C5H3CuIN3S (P21/c): calculated and measured properties

### Volume
| source | value | notes |
|---|---|---|
| expt. | 15.58 Å³/atom | 293 K, diffraction |
| r²SCAN+rVV10 | 14.69 Å³/atom | calculated |